NaBeP [P63/mmc]
functional: r2SCAN meta-GGA
lattice parameter along the a axis: 3.678 Å
lattice constant c: 8.736 Å
crystal density: 2.043 g/cm3
mean NN distance: 2.431 Å
average distance from P to its 3 nearest neighbors: 2.123 Å

A7 Sb
functional: r2SCAN meta-GGA
lattice parameter along the a axis: 4.340 Å
lattice constant c: 11.62 Å
crystal density: 6.399 g/cm3
mean NN distance: 2.922 Å
shortest Sb nearest-neighbour distance: 2.922 Å
longest Sb–X distance (X = first-shell neighbor): 2.922 Å
experimental value: a = 4.31 Å (trigonal), density = 6.684 g/cm³ (metallic, hexagonal)

LiH2N [P-421m]
functional: r2SCAN+D3(BJ)
lattice parameter along the a axis: 3.547 Å
crystal density: 1.341 g/cm3
mean NN distance: 1.282 Å
experimental value: LiH2N (phase not stated): density = 1.178 g/cm³ (tetragonal)

Ba3SrNb2O9 [P-3m1], -1.2% biaxial strain in the (0001) plane
functional: r2SCAN meta-GGA
lattice parameter along the a axis: 5.886 Å
lattice constant c: 7.757 Å
crystal density: 5.918 g/cm3
mean NN distance: 2.167 Å
shortest Nb nearest-neighbour distance: 1.891 Å
longest Nb–X distance (X = first-shell neighbor): 1.891 Å

MgHfPd2 [Fm-3m]
functional: r2SCAN meta-GGA
lattice parameter along the a axis: 6.477 Å
crystal density: 10.16 g/cm3
mean NN distance: 2.805 Å

Co2C [Pnnm], -1.2% uniaxial strain along [100]
functional: r2SCAN meta-GGA
lattice parameter along the a axis: 4.267 Å
cell length b: 4.346 Å
lattice constant c: 2.860 Å
crystal density: 8.131 g/cm3
mean NN distance: 1.876 Å
shortest C nearest-neighbour distance: 1.876 Å
experimental value: Co2C (Pnnm): a = 4.447, b = 4.371, c = 2.897 Å (X-ray powder diffraction, on the paper's own axes); unstrained Co2C (Pnnm): density = 7.76 g/cm³

CaAuZn2Sn [Fmm2]
functional: DFT (PBEsol)
lattice parameter along the a axis: 5.887 Å
cell length b: 5.891 Å
lattice constant c: 12.02 Å
crystal density: 7.750 g/cm3
mean NN distance: 2.738 Å
average distance from Au to its 5 nearest neighbors: 2.629 Å

ordered Sn0.6Si0.3Ge0.1 [R3m], -1% strain applied along the [11-20] axis
functional: r2SCAN meta-GGA
lattice parameter along the a axis: 4.349 Å
lattice constant c: 53.34 Å
crystal density: 4.990 g/cm3
mean NN distance: 2.587 Å
shortest Sn nearest-neighbour distance: 2.592 Å
longest Sn–X distance (X = first-shell neighbor): 2.844 Å

CaIr2Ge2 [I4/mmm]
functional: DFT (PBEsol)
lattice parameter along the a axis: 4.136 Å
lattice constant c: 10.32 Å
crystal density: 10.71 g/cm3
mean NN distance: 2.594 Å

Pt4GaSi [P4/mmm]
functional: r2SCAN meta-GGA
lattice parameter along the a axis: 4.055 Å
lattice constant c: 5.778 Å
crystal density: 15.35 g/cm3
mean NN distance: 2.472 Å

Cs2SeCl4Br2 [I4/mmm], -3% biaxial strain in the (001) plane
functional: r2SCAN meta-GGA
lattice parameter along the a axis: 7.343 Å
lattice constant c: 10.60 Å
crystal density: 3.756 g/cm3
mean NN distance: 2.738 Å
shortest Cl nearest-neighbour distance: 2.423 Å
longest Cl–X distance (X = first-shell neighbor): 2.423 Å

C [Fd-3m]
functional: r2SCAN meta-GGA
lattice parameter along the a axis: 3.563 Å
crystal density: 3.527 g/cm3
mean NN distance: 1.543 Å
shortest C nearest-neighbour distance: 1.543 Å
longest C–X distance (X = first-shell neighbor): 1.543 Å
experimental value: a = 3.567 Å (diamond, 298 K, natural specimen, X-ray diffraction), density = 3.51 g/cm³ (diamond, type IIa)

In2PAs [P3m1]
functional: r2SCAN meta-GGA
lattice parameter along the a axis: 4.239 Å
lattice constant c: 13.93 Å
crystal density: 5.141 g/cm3
mean NN distance: 2.588 Å
shortest P nearest-neighbour distance: 2.566 Å
longest P–X distance (X = first-shell neighbor): 2.582 Å

Pb5S4Te [R-3m], -1% biaxial strain in the (11-20) plane
functional: HSE06 hybrid DFT
lattice parameter along the a axis: 4.271 Å
lattice constant c: 52.09 Å
crystal density: 7.754 g/cm3
mean NN distance: 2.982 Å
shortest Te nearest-neighbour distance: 3.184 Å
longest Te–X distance (X = first-shell neighbor): 3.195 Å

AgCuS [Cmcm]
functional: r2SCAN meta-GGA
lattice parameter along the a axis: 3.930 Å
cell length b: 6.766 Å
lattice constant c: 8.271 Å
crystal density: 6.145 g/cm3
mean NN distance: 2.319 Å
experimental value: a = 4.06, b = 6.66, c = 7.99 Å (diffraction, on the paper's own axes), density = 6.26 g/cm³ (stromeyerite, from X-ray cell)

Au3CuAg2 [C2/m], +1.5% strain applied along the [010] axis
functional: r2SCAN meta-GGA
lattice parameter along the a axis: 9.038 Å
cell length b: 4.020 Å
lattice constant c: 5.737 Å
crystal density: 14.60 g/cm3
mean NN distance: 2.818 Å
shortest Au nearest-neighbour distance: 2.809 Å

Ga2Al2PAs3 [Fmm2], -1.5% biaxial strain in the (001) plane
functional: r2SCAN meta-GGA
lattice parameter along the a axis: 7.832 Å
cell length b: 7.832 Å
lattice constant c: 11.38 Å
crystal density: 4.273 g/cm3
mean NN distance: 2.395 Å
shortest P nearest-neighbour distance: 2.369 Å

ZrNiCuAl [F-43m]
functional: r2SCAN meta-GGA
lattice parameter along the a axis: 6.139 Å
crystal density: 6.902 g/cm3
mean NN distance: 2.658 Å

NiMoO3 [R-3], +2% biaxial strain in the (0001) plane
functional: r2SCAN meta-GGA
lattice parameter along the a axis: 4.962 Å
lattice constant c: 14.60 Å
crystal density: 6.486 g/cm3
mean NN distance: 1.974 Å
shortest Ni nearest-neighbour distance: 1.968 Å
longest Ni–X distance (X = first-shell neighbor): 2.132 Å

Y6Zn3AlGa2 [Immm], +1.2% strain applied along the [001] axis
functional: r2SCAN meta-GGA
lattice parameter along the a axis: 5.045 Å
cell length b: 7.115 Å
lattice constant c: 15.34 Å
crystal density: 5.406 g/cm3
mean NN distance: 3.075 Å
shortest Zn nearest-neighbour distance: 3.061 Å

HfIr3 [Pm-3m], at 2 GPa
functional: r2SCAN meta-GGA
lattice parameter along the a axis: 3.933 Å
crystal density: 20.61 g/cm3
mean NN distance: 2.781 Å
avg. NN distance at the Hf site (12 neighbors): 2.781 Å
experimental value: HfIr3 (Pm-3m) at ambient pressure: a = 3.933 Å

pyrite FeS2 [Pa-3], pressure: 5 GPa
functional: r2SCAN meta-GGA
lattice parameter along the a axis: 5.349 Å
crystal density: 5.205 g/cm3
mean NN distance: 2.172 Å
shortest S nearest-neighbour distance: 2.141 Å
longest S–X distance (X = first-shell neighbor): 2.235 Å
(V − V0)/V0: -2.941 %
experimental value: FeS2 (C2 (pyrite type), Pa-3) at ambient pressure: a = 5.42 Å (diffraction); FeS2 (pyrite, Pa-3) at ambient pressure: density = 4.9 g/cm³ (mean specific gravity of gem material)

bcc SeF6 [Im-3m]
functional: HSE06+D3
remark: doubtful: two programs disagree under rev-vdW-DF2
lattice parameter along the a axis: 6.041 Å
experimental value: a = 5.99 Å (cubic, 193 K)

V2Rh3 [Immm], pressure: 8 GPa
functional: r2SCAN meta-GGA
lattice parameter along the a axis: 2.699 Å
cell length b: 3.532 Å
lattice constant c: 13.78 Å
crystal density: 10.38 g/cm3
mean NN distance: 2.560 Å
shortest V nearest-neighbour distance: 2.536 Å

SrZn2F6 [C2/m], +2.4% biaxial strain in the (001) plane
functional: r2SCAN meta-GGA
lattice parameter along the a axis: 10.43 Å
cell length b: 4.107 Å
lattice constant c: 7.360 Å
crystal density: 4.098 g/cm3
mean NN distance: 2.046 Å
shortest Zn nearest-neighbour distance: 1.938 Å

MoAs2 [C2/m], +1.5% strain applied along the [001] axis
functional: r2SCAN meta-GGA
lattice parameter along the a axis: 9.075 Å
cell length b: 3.312 Å
lattice constant c: 7.854 Å
crystal density: 7.971 g/cm3
mean NN distance: 2.540 Å
shortest Mo nearest-neighbour distance: 2.579 Å
experimental value: MoAs2 (C2/m): a = 9.07, b = 3.3, c = 7.73 Å (powder, X-ray diffraction, on the paper's own axes)

monoclinic ZrMo2O8 [C2/c], -1% strain applied along the [100] axis
functional: r2SCAN meta-GGA
lattice parameter along the a axis: 11.37 Å
cell length b: 7.983 Å
lattice constant c: 7.479 Å
crystal density: 4.747 g/cm3
mean NN distance: 1.827 Å
shortest Mo nearest-neighbour distance: 1.680 Å
experimental value: ZrMo2O8 (C2/c): a = 11.433, b = 7.935, c = 7.46 Å (single crystal, single-crystal diffraction, on the paper's own axes); unstrained ZrMo2O8 (monoclinic, C2/c): density = 4.771 g/cm³ (powder, X-ray density, X-ray diffraction)

β-HfMo2O8 [C2/c], -2% biaxial strain in the (001) plane
functional: HSE06 hybrid DFT
lattice parameter along the a axis: 11.11 Å
cell length b: 7.854 Å
lattice constant c: 7.461 Å
crystal density: 5.928 g/cm3
mean NN distance: 1.812 Å
shortest Hf nearest-neighbour distance: 2.084 Å
experimental value: HfMo2O8 (C2/c): a = 11.414, b = 7.91, c = 7.439 Å (powder X-ray diffraction, on the paper's own axes)

Ni2Te [Cmcm]
functional: r2SCAN+rVV10
lattice parameter along the a axis: 3.600 Å
cell length b: 15.81 Å
lattice constant c: 3.639 Å
crystal density: 7.856 g/cm3
mean NN distance: 2.459 Å
shortest Te nearest-neighbour distance: 2.457 Å

Co2FeAl [Fm-3m]
functional: r2SCAN meta-GGA
lattice parameter along the a axis: 5.659 Å
crystal density: 7.356 g/cm3
mean NN distance: 2.450 Å
shortest Al nearest-neighbour distance: 2.450 Å
longest Al–X distance (X = first-shell neighbor): 2.450 Å
experimental value: a = 5.73 Å (298 K)

NaScAg2Cl6 [R3]
functional: HSE06 hybrid DFT
lattice parameter along the a axis: 6.833 Å
lattice constant c: 18.27 Å
crystal density: 3.348 g/cm3
mean NN distance: 2.559 Å
average distance from Ag to its 6 nearest neighbors: 2.843 Å

LaGaSe2 [Pm]
functional: DFT (PBEsol)
lattice parameter along the a axis: 4.134 Å
cell length b: 4.234 Å
lattice constant c: 5.810 Å
crystal density: 6.375 g/cm3
mean NN distance: 2.673 Å
interaxial angle β in the conventional cell: 110.2 degrees